4H-SiC, +4.5% biaxial strain in the (0001) plane, other dimensions held
functional: GFN1-xTB (tight binding)
calculated lowest direct band-gap energy E$_{dir}$: 3.106 eV
measured: unstrained SiC (3C, F-43m): smallest direct gap 6.0 eV (298 K)

chalcopyrite AgGaSe$_{2}$ (I$\bar{4}$2d)
functional: HSE06@PBE
calculated lowest direct band-gap energy E$_{dir}$: 1.215 eV
measured: band gap 1.7 eV (optical absorption edge)

orthorhombic NaSbO$_{3}$ (Cmcm)
functional: HSE03
calculated lowest direct band-gap energy E$_{dir}$: 2.268 eV
measured: NaSbO3 (ilmenite, R-3): band gap 3.6 eV

monoclinic SnSi$_{5}$C$_{6}$ (C2), at 5 GPa
functional: HSE06@PBE
calculated lowest direct band-gap energy E$_{dir}$: 2.354 eV

hexagonal titanium oxide (TiO$_{2}$) (P6$_{2}$22)
functional: rSCAN
calculated lowest direct band-gap energy E$_{dir}$: 3.983 eV
measured: TiO2 (anatase, I41/amd): smallest direct gap 3.98 eV (experiment quoted from earlier work)

marcasite-type RuP$_{2}$
functional: rev-vdW-DF2
calculated lowest direct band-gap energy E$_{dir}$: 0.956 eV

tetragonal barium germanide (Ba$_{3}$Ge$_{2}$) (P4$_{3}$2$_{1}$2), on the lattice of Ba3Sn2
functional: HSE06
remark: doubtful: the step to a band edge, which was taken from another method's bands, may not hold here
calculated lowest direct band-gap energy E$_{dir}$: 0.654 eV

monoclinic ordered Hf$_{0.5}$Zr$_{0.5}$O$_{2}$ (Pc), +1% uniaxial strain along [010]
functional: HSE06@PBE
calculated lowest direct band-gap energy E$_{dir}$: 6.213 eV

CuAu-type In$_{0.5}$Ga$_{0.5}$As
functional: r2SCANh
calculated lowest direct band-gap energy E$_{dir}$: 0.499 eV
measured: In0.5Ga0.5As (alloy, F-43m): band gap 0.75 eV

orthorhombic aluminum lead tantalum oxide (AlPb$_{2}$TaO$_{6}$) (Pmm2)
functional: HSEsol
calculated lowest direct band-gap energy E$_{dir}$: 2.506 eV

orthorhombic ordered Hf$_{0.5}$Zr$_{0.25}$Ti$_{0.25}$O$_{2}$ (Pmm2), +3% uniaxial strain along [100]
functional: AM05
calculated lowest direct band-gap energy E$_{dir}$: 2.319 eV

2H-MoTe$_{2}$
functional: HSE06@PBE
calculated lowest direct band-gap energy E$_{dir}$: 1.382 eV
measured: smallest direct gap 1.03 eV (room-temperature photoluminescence)